DFT results

Ni₂SbBr (P-6m2)
functional: DFT-PBE
theoretical band gap: 0.00 eV

rock-salt RbF, -3% biaxial strain in the (110) plane
functional: PET-MAD-S 1.6 (machine-learned potential)
cell volume per atom: 21.6 Å^3/atom
experiment: unstrained RbF (Fm-3m): volume 22.43 Å³/atom (diffraction)

Sn₆AgAu₅ (P-3m1)
functional: DFT-PBEsol
cell volume per atom: 22.5 Å^3/atom

hexagonal close-packed Pd
functional: DFT-PBEsol
DOS within ~0.2 eV of EF: 2.347 states/eV per atom
mean magnitude of the group velocity on the Fermi surface: 2.500 10⁵ m/s

CuF2 (P42/mnm), +2.4% biaxial strain in the (001) plane
functional: DFT-PBEsol
DOS within ~0.2 eV of EF: 0.348 states/eV per atom
spin polarisation near the Fermi level: -99.00 %
largest single-site spin moment (m_max): 0.729 μ_B
E_strain: 1.960 meV atom⁻¹
avg. in-plane stress (+ = tension): 1.098 GPa
experiment: unstrained CuF2 (monoclinic distorted rutile, P21/c): ordered moment 0.75 μB (for Cu, neutron powder diffraction)

Ni₃Fe₂ (R-3m), +0.75% biaxial strain in the (0001) plane
functional: DFT-PBE
DOS within ~0.2 eV of EF: 1.115 states/eV per atom
spin polarisation near the Fermi level: -67.08 %
largest single-site spin moment (m_max): 2.530 μ_B

Cd₂SSe (P-6m2), +2.4% biaxial strain in the (0001) plane, other dimensions held
functional: DFT-r2SCAN
remark: without LO-TO splitting
highest-frequency Γ mode without LO–TO splitting: 203 cm-1

AlRuCo (F-43m)
functional: DFT (LDA)
remark: doubtful
DOS within ~0.2 eV of EF: 0.799 states/eV per atom
spin polarisation near the Fermi level: 19.30 %

InCuI₄ (P2/m)
functional: DFT (LDA)
remark: doubtful: it includes the strain energy of another functional's geometry
E_f: -0.64 eV/atom

Sn₃Zr₃N₈ (R-3m)
functional: WC
theoretical minimum direct energy gap: 1.665 eV

Al4B2N3As3 (P3m1)
functional: DFT (LDA)
remark: doubtful: it includes the strain energy of another functional's geometry
E_f: -0.53 eV/atom

TaMnP₂ (P-3m1)
functional: DFT-PBE
density ρ: 8.543 g/cc
average nearest-neighbor distance: 2.400 angstrom
unit-cell edge length a: 3.315 angstrom
c-axis length: 6.084 angstrom
average distance from the Ta site to its 6 nearest neighbors: 2.543 angstrom